Measurements on CdTe (F-43m) find a volume of 34.01 Å³/atom (diffraction).
Task: estimate the LAK result for rock-salt cadmium(II) telluride [Fm-3m].
Answer: atomic volume 30.1 Å3/atom

Q: What does DFT (LDA) give for a V_Cd^{0} center (site 4 of 6) in Cd6S4SeTe [P3m1] (36-atom supercell, elemental reference states) (remark: doubtful: it includes the strain energy of another functional's geometry)?
A: The ΔE_f is 3.50 eV.

Q: What does DFT-PBEsol give for an Ag_i^{0} center in Au5Ag4 [I4/mmm] (supercell size: 27 atoms, chemical potential limit: Au-rich)?
A: The ΔE_f is 5.53 eV.

Task: estimate the SevenNet-0 (machine-learned potential) result for a F_O center (1-fold site) in SrCaS2O8 [P-3m1] (1 out of 24).
Answer: ΔE_sub 1.01 eV